DFT results

We ran r2SCAN+D3(BJ) on PbGe3C2 [P3m1, No. 156] (remark: doubtful) and found that its density of states within about 0.2 eV of the Fermi level is 0.104 states/eV per atom.
We ran HSE06 on BiTlCl6 [R-3m, No. 166] and found that its energy of formation is -0.6 eV/atom.
When V8Ga4BC3 [R3m] is calculated with r2SCAN, the lattice constant a is 5.822 Å, the lattice constant c is 19.46 Å, the density is 6.394 g/cm³, the mean distance to the nearest neighbour is 2.187 Å, the shortest distance from Ga to its first shell of neighbours is 2.687 Å and the longest distance from Ga to its first shell of neighbours is 3.230 Å.
When Au3Co2Ti3 [P-62m, No. 189] is calculated with PBEsol+DMFT, the largest lasting moment of a d shell in the paramagnet is 0.147 μB, the largest instantaneous moment of a d shell is 1.632 μB and the mass enhancement of the quasiparticles is 1.226.
We ran MACE-MPA-0 (machine-learned potential) on Cu2Mn2N [P4/mmm, No. 123] and found that its bulk modulus is 127 GPa.
When NbO2 (I41/a) is measured, the volume is 11.59 Å³/atom (diffraction). When niobium dioxide [I41/amd, No. 141] is calculated with PET-OMat-S (machine-learned potential), the volume is 12 Å³/atom.
We ran r2SCAN on In2AsBi [I-42d, No. 122] and found that its energy of formation is -0.2 eV/atom.
When a 2D form of bismuth tellurochloride is calculated with LDA (remark: doubtful), the ionization energy is 6.0 eV.
Measurements on unstrained Si (Fd-3m) find a hole mass of 0.5 m_e (density-of-states). When open-framework silicon (Si24) (-0.8% [001] uniaxial strain) is calculated with MS0, the hole mass (harmonic mean over directions) is 0.342 m_e, the energy relative to the unstrained cell is 0.656 meV/atom and the uniaxial stress, positive in tension is -1.197 GPa.
When ZrVNi2Si4 [P4mm] is calculated with r2SCAN, the net moment is 0.2 μB/atom.
We ran HSE06 on Al3Ga5P8 [Amm2, No. 38] (-1% [001] uniaxial strain) and found that its volume is 20 Å³/atom.
When CuSrTeO6 [P-31c, No. 163] is calculated with HSE06, the computed band gap is 0.0 eV.
We ran PBEsol on TiVO3 [R3c] and found that its energy of formation is -2.7 eV/atom.
Measurements on TiCaF5 (C2/c) find a volume of 14.94 Å³/atom (293 K, diffraction). We ran PBEsol on TiCaF5 [Immm, No. 71] (remark: not the ground state; doubtful: it relaxed to a cell whose proportions differ from the given one's by over 8%) and found that its volume is 15 Å³/atom.
We ran vdW-DF2 on CrCu2SiSe4 [Pmn21, No. 31] ((100)-plane biaxial strain: +2.4%) and found that its net moment is 0.5 μB/atom.
In experiments on Si3N4 (amorphous), the electron mass is 0.5 m_e (film, approximate value). When willemite-II silicon nitride [I-43d, No. 220] (+1.5% biaxial strain parallel to (001), zero out-of-plane strain) is calculated with r2SCAN (remark: doubtful), the mean electron mass is 0.72 m_e.